PW91 gives GaBP₂ (P4̄m2, tetragonal) a ΔH_f of -0.20 eV/atom.

GGA-PBEsol gives In₃As₂Sb (I4̄m2, tetragonal) a ΔH_f of -0.14 eV/atom.

LAK predicts that Ti₃AlC (Pm3̄m, cubic) has a ΔH_f of -0.65 eV/atom.

r²SCAN gives WAlN₂ (P3m1, trigonal) a ΔH_f of -0.73 eV/atom.

r²SCAN predicts that L12 Pd₃Sn (remark: doubtful: it includes the strain energy of another functional's geometry) has a ΔH_f of -0.49 eV/atom.

GGA-PBE gives TiTaAl₂ (P4/mmm, tetragonal) a ΔH_f of -0.32 eV/atom.

DFT-LDA predicts that LuZnSn (F4̄3m, cubic) has a ΔH_f of -0.37 eV/atom.

r²SCAN predicts that TiMoGe₂ (P4mm, tetragonal) has a ΔH_f of -0.28 eV/atom.

GGA-PBEsol gives Mg2PI (R-3m) a ΔH_f of -0.84 eV/atom.

PET-OMAD-S (machine-learned potential) gives KBiS2 (R-3m) a ΔH_f of -0.84 eV/atom.

GGA-PBEsol gives IrAg (P6̄m2, hexagonal) a ΔH_f of 0.39 eV/atom.

GGA-PBEsol predicts that ordered MoZr₀.₅Ti₀.₅N₂ (P4mm, tetragonal) has a ΔH_f of -1.07 eV/atom.

r²SCAN predicts that Sr2MoWO8 (I-4) (remark: doubtful: it includes the strain energy of another functional's geometry) has a ΔH_f of -2.84 eV/atom.

GGA-PBEsol predicts that Ni3Cu3Sn2 (P-6m2) has a ΔH_f of -0.12 eV/atom.

r2SCAN+rVV10 gives LiLuO2 (I41/amd) (remark: doubtful: it includes the strain energy of another functional's geometry) a ΔH_f of -3.26 eV/atom.

GGA-PBE gives TiAl3-type InPd₃ (I4/mmm, tetragonal) a ΔH_f of -0.44 eV/atom.

r²SCAN predicts that ordered Hf₀.₂₅Zr₀.₂₅Ti₀.₅N (I4̄m2, tetragonal) has a ΔH_f of -1.89 eV/atom.

GGA-PBEsol gives YScCu₂ (Fm3̄m, cubic) a ΔH_f of -0.22 eV/atom.

GGA-PBEsol predicts that IrRhNiAl3 (P4mm) has a ΔH_f of -0.89 eV/atom.

PET-MAD-S 1.6 (machine-learned potential) predicts that NbTi₃N₄ (P4/mmm, tetragonal) has a ΔH_f of -1.77 eV/atom.

GGA-PBE predicts that HfTiCN (P4/mmm, tetragonal) has a ΔH_f of -1.37 eV/atom.

GGA-PBEsol predicts that Rb4I3Br (Pm-3m) has a ΔH_f of -1.69 eV/atom.

rev-vdW-DF2 gives LiGa₂Sn (Fm3̄m, cubic) a ΔH_f of -0.06 eV/atom.

DFT-LDA gives Hf₄CN₂ (I4/mmm, tetragonal) a ΔH_f of -1.72 eV/atom.

PET-OMat-S (machine-learned potential) gives HfTiSi (F-43m) a ΔH_f of 0.46 eV/atom.

GGA-PBE predicts that TiAl (Pnma, orthorhombic) (remark: doubtful: it includes the strain energy of another functional's geometry) has a ΔH_f of -0.38 eV/atom. Experiment gives TiAl (P4/mmm) a formation enthalpy of -70.2 kJ/mol.

GGA-PBE gives NbCoCuAl (P4mm, tetragonal) a ΔH_f of -0.25 eV/atom.

r²SCAN gives Sc₂In (P6₃/mmc, hexagonal) a ΔH_f of -0.48 eV/atom.

PET-MAD-S 1.6 (machine-learned potential) gives NbIr3 (Pm-3m) a ΔH_f of -0.67 eV/atom.

GGA-PBE predicts that ordered Ta₀.₅Nb₀.₅Si (P6̄m2, hexagonal) (remark: doubtful: it includes the strain energy of another functional's geometry) has a ΔH_f of 0.17 eV/atom.

GGA-PBE predicts that theta-TaN (P-6m2) has a ΔH_f of -1.13 eV/atom. In experiments on TaN (hexagonal), the formation enthalpy is -251 kJ/mol, or -1.3 eV/atom (298 K).

r²SCAN gives AlZrCSi (P4/mmm, tetragonal) a ΔH_f of 0.21 eV/atom.